ScCuO2 (space group C2/m) by PBEsol0 => theoretical energy gap 4.33 eV [experimental value: ScCuO2 (phase not stated): band gap 3.5 eV]
ZrZnGa2 (space group P4/mmm) by OFR2 => formation energy -0.51 eV/atom
Ba2OTe (space group P4/nmm) by DFT-LDA => theoretical lowest direct bandgap 1.549 eV [experimental value: optical gap 3.0 eV (approximate value)]
Rb2CdCl2Br2 (space group I4/mmm) by DFT-LDA => volume 30.5 Å^3/atom
Ti3C2N (space group I4/mmm) by MS-PBEl => formation energy -1.20 eV/atom
Ti5Ir (space group P4/mmm) by revTPSS (remark: doubtful: it includes the strain energy of another functional's geometry) => formation energy -0.31 eV/atom
Cs2PbCl2At2 (space group I4/mmm) by PET-MAD-S 1.6 (machine-learned potential) => isotropic shear modulus μ (Hill approximation) 8.91 GPa, polycrystalline Young's modulus (Hill) 22.03 GPa, stiffness matrix element C11 32.24 GPa, stiffness matrix element C12 8.21 GPa, stiffness matrix element C13 3.87 GPa, stiffness matrix element C33 29.53 GPa
BiSb3Te6 (space group Pm) by r2SCAN+D3(BJ) => B_0 29 GPa [experimental value: Bi0.5Sb1.5Te3 (alloy, R-3m): bulk modulus 43.7 GPa (initial sample before powdering, 4 mass% excess Te, ultrasonic)]
CsLiMgS2 (space group I-4m2) by DFT (PBEsol) (remark: without LO-TO splitting) => highest-frequency Γ mode without LO–TO splitting 398 1/cm
ellisite (Tl3AsS3) by r2SCAN meta-GGA => volume 27.7 Å^3/atom [experimental value: volume 26.41 Å³/atom (diffraction)]
MoNiAl2 (space group Fm-3m) by DFT (PBEsol) => volume 13.3 Å^3/atom
BaSiP2O8 (space group C2/m), uniaxially strained by -3% along [010] by DFT (PBEsol) => ε(0) 8.4
zinc-blende AlP (space group F-43m), +2.4% uniaxial strain along [111] by r2SCAN meta-GGA => theoretical lowest direct bandgap 3.599 eV [experimental value: unstrained AlP (F-43m): smallest direct gap 3.6 eV (298 K, at zone centre)]
SrLaIr (space group P3m1) by vdW-DF-C09 => density of states within about 0.2 eV of the Fermi energy 0.405 states/eV per atom
Ag2Hg2P2Se3S5 (space group P1) by DFT (PBEsol) => effective mass of electrons 0.19 m_0
ZrAuZn4 (space group P6/mmm) by HSE06 hybrid DFT => stiffness matrix element C33 167.4 GPa, stiffness matrix element C44 26.53 GPa, ν_VRH 0.325, longitudinal wave velocity of the polycrystalline aggregate 4.171 km s⁻¹, transverse sound velocity v_t of the polycrystalline aggregate 2.125 km s⁻¹, elastic Debye temperature θ_D 279.5 K